Computed values

compound  space group  system  method  remark  result  experimental value
rocksalt NdS  -  uniaxially strained by -2.4% along [001]  SCAN  -  near-Fermi-level density of states (DOS, window half-width ≈ 0.2 eV) 1.123 states/eV per atom; average vF 2.533 10⁵ m/s; spin polarisation in the vicinity of the Fermi level 74.78 %; maximum atom-resolved spin moment 3.010 μ_B  -
As2 C1 Ca3 Ti1  P-6m2, no. 187  at 1 GPa  PBE  not the ground state  near-Fermi-level density of states (DOS, window half-width ≈ 0.2 eV) 0.560 states/eV per atom; spin polarisation in the vicinity of the Fermi level 9.24 %; maximum atom-resolved spin moment 0.557 μ_B  -
O4 Ru1 V1  Cmmm, no. 65  -  PBEsol  -  near-Fermi-level density of states (DOS, window half-width ≈ 0.2 eV) 0.577 states/eV per atom  -
Co2 Pt1 Rh1  P3m1, no. 156  at the lattice parameters of Ru2RhPt  PBE  -  near-Fermi-level density of states (DOS, window half-width ≈ 0.2 eV) 1.191 states/eV per atom; spin polarisation in the vicinity of the Fermi level -37.45 %; maximum atom-resolved spin moment 2.049 μ_B  -
C1 Si7  R3, no. 146  uniaxially strained by -1.5% along [11-20]  GFN1-xTB (tight binding)  -  near-Fermi-level density of states (DOS, window half-width ≈ 0.2 eV) 0.152 states/eV per atom; E_strain 1.495 meV per atom; σ_uniaxial (tensile > 0) -1.755 GPa  -
Nb  -  at 3 GPa  PW91  -  near-Fermi-level density of states (DOS, window half-width ≈ 0.2 eV) 1.478 states/eV per atom; average vF 5.742 10⁵ m/s; direction-averaged ωp 9.557 eV; direction-averaged ρλ 3.782 10⁻¹⁶ Ω m²  Nb (Im-3m) at ambient pressure: plasma energy = 7.91 eV (from infrared Drude fit, optical), product of resistivity and mean free path = 3.7 10⁻¹⁶ Ω m² (the empirical constant of Goodman and Kuhn)
beta-LiPb  -  -  r2SCAN+D3(BJ)  -  near-Fermi-level density of states (DOS, window half-width ≈ 0.2 eV) 0.319 states/eV per atom; average vF 15.03 10⁵ m/s; Hill-averaged shear modulus GH 13.32 GPa; E_Hill 35.90 GPa; elastic modulus C11 49.96 GPa; elastic modulus C12 33.75 GPa  -
Cu1 I2  -  2D form  WC  -  near-Fermi-level density of states (DOS, window half-width ≈ 0.2 eV) 0.849 states/eV per atom  -
As2 Ba1 Co2  I4/mmm, no. 139  at 20 GPa  optB88-vdW  -  near-Fermi-level density of states (DOS, window half-width ≈ 0.2 eV) 0.735 states/eV per atom  -
TiP  Fm-3m  -  PBE  -  near-Fermi-level density of states (DOS, window half-width ≈ 0.2 eV) 0.660 states/eV per atom; average vF 5.042 10⁵ m/s; Hill-averaged shear modulus GH 82.90 GPa; E_Hill 206.9 GPa; elastic modulus C11 326.5 GPa; elastic modulus C12 41.65 GPa  -
Ag2 Mn1 Sn1  Fm-3m, no. 225  -  PBEsol  -  near-Fermi-level density of states (DOS, window half-width ≈ 0.2 eV) 0.327 states/eV per atom; average vF 7.239 10⁵ m/s; spin polarisation in the vicinity of the Fermi level -33.27 %; maximum atom-resolved spin moment 3.941 μ_B  -
Mo1 Te4 Ti1  -  2D form, at the lattice parameters of WMoTe4  r2SCAN+SOC  -  near-Fermi-level density of states (DOS, window half-width ≈ 0.2 eV) 0.632 states/eV per atom  -
Mo1 Si6 W2  C2/m, no. 12  -  LAK  doubtful  near-Fermi-level density of states (DOS, window half-width ≈ 0.2 eV) 0.064 states/eV per atom  -
Co1 Fe1  Cmmm, no. 65  uniaxially strained by +1.5% along [100]  PBE  -  near-Fermi-level density of states (DOS, window half-width ≈ 0.2 eV) 0.870 states/eV per atom; average vF 3.689 10⁵ m/s; spin polarisation in the vicinity of the Fermi level -63.43 %; maximum atom-resolved spin moment 2.576 μ_B  unstrained Co1 Fe1 (Pm-3m): ordered moment = 2.8 μB (for Fe, ordered alloy, approximate, neutron diffraction and magnetization)
Mn2 Se1 Te1  -  2D form  AM05  not the ground state  near-Fermi-level density of states (DOS, window half-width ≈ 0.2 eV) 0.930 states/eV per atom; spin polarisation in the vicinity of the Fermi level 28.97 %; maximum atom-resolved spin moment 2.311 μ_B  -
Nb1 Si6 Ta2  C222, no. 21  -  TPSS  -  near-Fermi-level density of states (DOS, window half-width ≈ 0.2 eV) 0.372 states/eV per atom  -